| Crystal | Space group | Case | experimental value | Method | Remark | Calculated VBM–CBM gap [eV] |
|---|---|---|---|---|---|---|
| AgAcPH | P4/nmm | +3.6% shear strain between [100] and [001] | - | GGA-PBEsol | - | 0.00 |
| CsAlSeS | Ama2 | +1% uniaxial strain along [001] | - | LDA | - | 2.93 |
| GeHfO₃ | R3m | - | - | GGA-PBEsol | - | 3.54 |
| Sc2Mn3RuSi4 | C222 | - | - | r²SCAN | - | 0.00 |
| TlCl₂Br | Cm | at 3 GPa | - | HSE06+D3 | - | 2.94 |
| GaB₃As₃P | P3m1 | - | - | HSE06 | - | 0.00 |
| W₄MoAl | P4/mmm | - | - | HSE06 | - | 0.00 |
| BaMg₂Sb₂ | C2/c | - | - | HSE06 | - | 1.64 |
| NbCdI4 | C2/m | on the lattice of VCdI4 | - | r²SCAN | - | 0.00 |
| TiNiGe | Pnma | +0.75% biaxial strain in the (001) plane | - | HISS | - | 0.00 |
| TiC | P-6m2 | - | - | HSE06 | - | 0.00 |
| HfSeH₂ | R3m | - | - | HSE06 | - | 1.14 |
| BaGa4Zn3 | P4/mmm | - | - | SG4 | - | 0.00 |
| Sr4SnS5 | I4/mmm | - | - | HSE06 | - | 1.21 |
| MoCu₂Al | Cmmm | - | - | HSEsol+SOC | - | 0.00 |
| Hg₂Zn₂STe₃ | Pm | - | - | HSEsol | - | 0.17 |
| BaCu₂Al | R3̄m | - | - | HSE06 | - | 0.00 |
| In₅P₂AsSb₂ | I4̄m2 | - | - | HSE06 | - | 0.38 |
| silver aluminum selenide (AgAlSe₂) | P6₃/mmc | - | AgAlSe2 (I-42d): band gap = 2.55 eV | HSE06 | - | 1.79 |
| WPt2Cu | P4/mmm | +1.5% biaxial strain in the (100) plane | - | rev-vdW-DF2 | - | 0.00 |
| ScAl₃N₄ | R3m | +1.5% biaxial strain in the (0001) plane, other dimensions held | - | vdW-DF | - | 3.17 |
| barium tetrafluorostannate (BaSnF₄) | Amm2 | - | - | DD-r2SCANH | - | 5.99 |
| AlTe | I4/mcm | - | - | HSE06 | - | 0.00 |
| Ba₄Ag₂AsP | P2/m | - | - | GGA-PBEsol | - | 0.56 |
| AgAu₂TeSe₃I | Cm | - | - | HSE06 | - | 1.46 |
| Ti₃Si | I4/mmm | on the lattice of Ti3Ge | - | HSE06 | - | 0.00 |
| B₄P₃Sb | P3m1 | +1% uniaxial strain along [1-100], other dimensions held | - | HSE06 | - | 0.61 |
| MgTiPd2 | Immm | - | - | HISS | - | 0.00 |
| AuB | P-3m1 | - | - | GGA-PBEsol | - | 0.00 |
| antiperovskite Cr₃PtN | - | - | - | optB88-vdW+SOC | not the ground state; doubtful | 0.00 |
| Pt₂NiRu₅ | I4/mmm | on the lattice of Co2NiRu5 | - | optB86b-vdW | - | 0.00 |
| calcium iodide (CaI₂) | P6̄2m | - | CaI2 (P-3m1): band gap = 6.0 eV | mBEEF | - | 3.69 |